{"formula": "AgZnGaS3 (silver zinc gallium sulfide)", "sg": "Cm, no. 8", "case": "(010)-oriented surface, 9.5 Å thick film", "xc": "HSE06", "calculated energy gap [eV]": 2.89}
{"formula": "AlB2-type ZrB2", "sg": "P6/mmm, no. 191", "xc": "SevenNet-0 (machine-learned potential)", "formation enthalpy [eV per atom]": -0.98, "measured": "formation enthalpy = -310 kJ/mol (298 K, vapour pressure)"}
{"formula": "Ag5ZnP (silver zinc phosphide)", "sg": "P4/mmm, no. 123", "xc": "PBEsol", "electronic density of states near the Fermi level (within about 0.4 eV) [states/eV per atom]": 0.326}
{"formula": "TaMo4Se10 (tantalum molybdenum selenide)", "sg": "P1, no. 1", "case": "two-dimensional (2D) nanosheet, 1 ML", "xc": "r²SCAN+D3(BJ)", "electronic density of states near the Fermi level (within about 0.2 eV) [states/eV per atom]": 0.400}
{"formula": "TiTa2V3C3 (titanium tantalum vanadium carbide)", "sg": "P3m1, no. 156", "case": "Fe atom occupying a vanadium lattice site (site 1 of 3), 1-in-12 replacement", "xc": "HSE06", "ΔE_sub [eV]": 2.59}
{"formula": "NpPd2Ge2 (neptunium palladium germanide)", "sg": "I4/mmm, no. 139", "xc": "PBEsol", "a [Å]": 4.113, "c [Å]": 10.47, "ρ_calc [g/cc]": 11.16, "mean nearest-neighbour distance [Å]": 2.591, "minimum atomic pair distance r_min [Å]": 2.410, "measured": "a = 4.252, c = 10.11 Å (ThCr2Si2 type, X-ray powder diffraction)"}
{"formula": "EuCdSn intermetallic", "sg": "P6_3mc, no. 186", "case": "(10-10)-oriented surface, 4.2 Å thick film", "xc": "PBEsol", "work function [eV]": 3.83}
{"formula": "SnPtO4 (tin platinum oxide)", "sg": "C2/m, no. 12", "case": "two-dimensional (2D) nanosheet, 2L", "xc": "rVV10", "cleavage energy E_cl [J m-2]": 0.55}
{"formula": "SrMg3C8", "sg": "Cm", "xc": "RPA@r²SCAN", "remark": "doubtful: the cell and its end members may not have kept one structure", "energy relative to the composition-weighted average of MgC2 and SrC2 in their C2/m forms [meV/atom]": 60.42}
{"formula": "ordered PbCdS1.5Te0.5", "sg": "Pm, no. 6", "case": "neutral Cd vacancy defect (next to 3 S and 1 Te), 32-atom supercell, referenced to the pure elements", "xc": "r²SCAN", "remark": "doubtful", "formation energy [eV]": 2.62}
{"formula": "VAgAl2 intermetallic", "sg": "P4/mmm, no. 123", "case": "(110)-oriented surface, 9.7 Å thick film", "xc": "HSE12s", "remark": "doubtful: it includes the strain energy of another functional's geometry", "surface energy σ [J m-2]": 1.59}
{"formula": "ordered Ba0.5Sr0.5Ga2O4", "sg": "Imm2, no. 44", "case": "neutral Ga vacancy defect, 28-atom supercell", "xc": "DD-PBE0", "remark": "doubtful: the run may have ended in a false, metastable or unconverged electronic or spin state", "calculated widest DOS gap near the Fermi level E_F [eV]": 2.741, "calculated energy gap between occupied and unoccupied states [eV]": 2.741, "largest on-site spin moment [μB]": 0.742}